[LDA] Ta2Nb4C3 (Cm): average volume per atom = 13.5 Å^3/atom
[PET-MAD-S 1.6 (machine-learned potential)] TiWN (P31m), +2.4% biaxial strain in the (0001) plane: average volume per atom = 12.3 Å^3/atom
[PBE] ordered Sn0.25Ge0.25Si0.5O2 (C2): average volume per atom = 16.2 Å^3/atom
[TPSS] Sn2TeS (P4/mmm): average volume per atom = 28.9 Å^3/atom
[MACE-MPA-0 (machine-learned potential)] ScAuAl (F-43m): average volume per atom = 21.2 Å^3/atom
[PBEsol] GdZn2 (P6/mmm), at 3 GPa: average volume per atom = 18.8 Å^3/atom
[PBEsol] RuSe2 (Pa-3): average volume per atom = 17.3 Å^3/atom; vs measured: volume = 17.42 Å³/atom (diffraction)
[PBE] cubic CuCr2O4: average volume per atom = 10.5 Å^3/atom; vs measured: CuCr2O4 (I41/amd): volume = 10.13 Å³/atom (295 K, diffraction)
[PBEsol] ordered Ta1.5Nb1.5Ge (R32), uniaxial strain ε = -1.5% along [0001]: average volume per atom = 16.6 Å^3/atom
[PBE] VMoN2 (R-3m) (remark: doubtful): average volume per atom = 9.4 Å^3/atom
[GFN1-xTB (tight binding)] ordered Sn0.3125Ge0.6875 (Pm), (001)-plane biaxial strain: +1.6%: average volume per atom = 27.4 Å^3/atom
[PET-OMat-S (machine-learned potential)] Ta5Ge3 (I4/mcm), -0.5% uniaxial strain along [110]: average volume per atom = 16.8 Å^3/atom
[PBEsol] BiOF (R-3m), -3.6% biaxial strain in the (0001) plane: average volume per atom = 14.8 Å^3/atom; vs measured: unstrained BiOF (P4/nmm): volume = 14.57 Å³/atom (diffraction)
[PBE+U] Li8TiO6 (R-3): average volume per atom = 8.7 Å^3/atom
[r2SCAN+rVV10] TiSnS4 (P-3m1): average volume per atom = 21.3 Å^3/atom
[PET-MAD-S 1.6 (machine-learned potential)] orthorhombic Ba2In2O5, uniaxial strain ε = -0.75% along [100]: average volume per atom = 17.0 Å^3/atom; vs measured: unstrained Ba2In2O5 (Ima2): volume = 16.97 Å³/atom (diffraction)
[GFN1-xTB (tight binding)] InAl2PAs2 (Imm2), (010)-plane biaxial strain: +1.2%: average volume per atom = 23.2 Å^3/atom
[MACE-MPA-0 (machine-learned potential)] ordered Ga0.375Al0.625N (Cm): average volume per atom = 11.1 Å^3/atom
[MACE-MPA-0 (machine-learned potential)] fluorite-type MgF2 (Fm-3m): average volume per atom = 10.2 Å^3/atom; vs measured: MgF2 (P42/mnm): volume = 10.73 Å³/atom (diffraction)
[SevenNet-0+D3(BJ) (machine-learned potential)] GaAlO3 (R-3): average volume per atom = 9.3 Å^3/atom
[PBEsol] WMoCSi (P3m1), (0001)-plane biaxial strain: +2%: average volume per atom = 12.7 Å^3/atom
[optB88-vdW] rhombohedral GeSe (R3m): average volume per atom = 24.7 Å^3/atom; vs measured: GeSe (Pnma): volume = 22.91 Å³/atom (diffraction)
[MACE-MPA-0+D3(BJ) (machine-learned potential)] CdSnO3 (R32): average volume per atom = 13.1 Å^3/atom
[r2SCAN] WSiC2 (Cm), uniaxial strain ε = -0.5% along [100]: average volume per atom = 11.6 Å^3/atom